Computed values

At the optB88-vdW level, a neutral zirconium monovacancy in ordered Hf0.5Zr0.5S1.5Te0.5 [P3m1] (supercell of 24 atoms) shows a N(E) within ~0.4 eV of EF of 0.209 states/eV per atom.

At the r2SCAN+D3(BJ) level, a neutral Li interstitial in Y2O3 [R-3c] (30-atom cell, Y-rich) (remark: doubtful: it includes the strain energy of another functional's geometry) shows an E_f of 1.91 eV.

According to PBEsol, the (010) surface of K3Na2Cl5 [Immm] (12.1 Å film) has an average distance from each atom to its closest neighbor of 2.927 Å, a slab thickness between the outermost nuclei of 9.506 Å and a shortest interatomic distance d_min of 2.807 Å.

At the HSEsol level, a (110)-oriented fluorite-type BaCl2 surface (film 15.5 angstroms in thickness) shows a calculated Eg (direct) of 5.959 eV.

According to LDA, CdZn2O3 [P3m1] has a calculated occupied-unoccupied gap of 0.091 eV.

According to PET-OMat-S (machine-learned potential), a (010)-oriented Nb2TiC3 surface [Immm] (film 4.4 angstroms in thickness) has a surface energy of 1.51 J/m2.

At the PET-OMat-S (machine-learned potential) level, the (10-10) surface of NiCu2Al3 [P-3m1] (7.1 Å film) shows a surface energy of 1.29 J/m2.

According to PBE, a ruthenium-for-gallium substitution in B2 CoGa (1-in-16 replacement) has a cell length a of 2.892 Å, a ⟨d⟩ from the doped site to its 8 NNs of 2.531 Å and a lattice volume change on a per-atom basis of 1.015 %.

At the PBE level, La3CuGeSe7 [P6_3] shows a cell length a of 10.80 Å and a cell length c of 6.207 Å. As measured, it has a = 10.725 Å (hexagonal).

At the LDA level, a (100)-oriented LaAlO3 surface [I4/mcm] (film 10.8 angstroms in thickness) shows an electron affinity χ of 3.06 eV.

At the PW91 level, a (11-20)-oriented wurtzite InSb surface (film 7.0 angstroms in thickness) shows an electron affinity χ of 4.05 eV. Experimentally, InSb (cubic, F-43m) has an electron affinity of 4.59 eV.

According to PBE, Pb3GeTeSe3 [Cm] has a density of 7.104 g/cm3, an average distance from each atom to its closest neighbor of 2.840 Å, a cell length a of 8.954 Å, a cell parameter along the b axis of 8.899 Å, a cell length c of 6.212 Å and an interaxial angle β in the conventional cell of 90.07 deg.

At the LDA level, a sheet of ordered BiSbSe0.5S0.5Te2 [Cm] (1 layer thick) (remark: doubtful) shows an electron affinity χ of 5.10 eV.

At the PBEsol level, a (11-20)-oriented ordered AlP0.5As0.25Sb0.25 surface [R3m] (film 8.0 angstroms in thickness) shows a surface energy of 0.72 J/m2.

According to LDA, a boron-for-carbon substitution in alpha-Ta2C (1-in-9 replacement) has a N(E) within ~0.4 eV of EF of 0.323 states/eV per atom.

According to PBEsol, a (11-20)-oriented ordered Sn0.5Ge0.5S0.5Te0.5 surface [R3m] (film 6.2 angstroms in thickness) has an electron affinity χ of 4.17 eV.

According to r2SCAN, Au2In2SnSb [Amm2] has a density of 9.622 g/cm3, an average distance from each atom to its closest neighbor of 2.861 Å, a cell length a of 4.725 Å, a cell parameter along the b axis of 9.489 Å, a cell length c of 13.30 Å and a mean separation ⟨d⟩ between tin and its 4 closest neighbors of 2.908 Å.

According to HSE06@PBE, a sheet of ordered Sn0.5Ge0.5S [Pmc2_1] (layer count 3) has a calculated band gap of 1.41 eV.

According to HSE06@PBE, a sheet of monoclinic InSe [C2/m] (3 layers) has a calculated band gap of 1.95 eV. In experiments on InSe (rhombohedral gamma, R3m), the band gap is 1.34 eV (few layers, 12 nm, photoluminescence).

According to PBE, a sheet of Bi2Te3 has an IP of 5.44 eV.

At the PET-MAD-S 1.6 (machine-learned potential) level, neutral antisite copper on the aluminum sublattice (8-fold site) in IrCu2Al3 [Cmmm] (24-atom supercell, referenced to the pure elements) shows an E_f of 0.69 eV.

According to PBEsol, ZrPtSi [F-43m] has a formation energy of -1.06 eV per atom.

At the HSE03 level, the (11-20) surface of InAl4P5 [R3m] (7.8 Å film) shows a calculated Eg (direct) of 2.114 eV.

According to PBEsol, Ga2Al4P2Sb3As [P1] has a volume per atom of 24.7 Å³/atom.

At the PBEsol level, a neutral Nb-on-Ta antisite in TaNbC2 [R-3m] (28-atom cell) shows a N(E) within ~0.4 eV of EF of 0.337 states/eV per atom.

At the LDA level, a silicon-for-phosphorus substitution in Na3AlP2 [C2/c] (1-in-8 replacement) shows a net spin magnetic moment per cell of 1 μB and a largest atomic spin magnetic moment of 0.579 μB.

According to HSE06@PBE, a (10-10) film of ZnSe (around 14 Å in thickness) has an electron affinity χ of 3.65 eV.

According to optB86b-vdW, P2S3 [C2/m] (remark: doubtful: it includes the strain energy of another functional's geometry) has a formation energy of -0.15 eV per atom. When P2S3 (phase not stated) is measured, the formation enthalpy is -0.167 eV/atom (298 K).

At the LDA level, the (001) surface of FePdSi2 [P21] (9.3 Å film) (remark: doubtful: it includes the strain energy of another functional's geometry) shows a surface energy of 2.21 J/m2.

At the PBE level, the (010) surface of HfZrO4 [Pmmn] (7.2 Å film) shows an IP of 5.95 eV.

According to PET-MAD-S 1.6+D3(BJ) (machine-learned potential), SnPtS2Se2 [Pm] has a Hill shear modulus of 26.26 GPa, a VRH Young's modulus of 65.58 GPa and a Poisson's ratio νH in the Hill approximation of 0.249.

According to PBEsol, KAlF4 [I-4m2] has a volume per atom of 15.5 Å³/atom. Experimentally, KAlF4 (P4/mbm) has a volume of 13.05 Å³/atom (diffraction).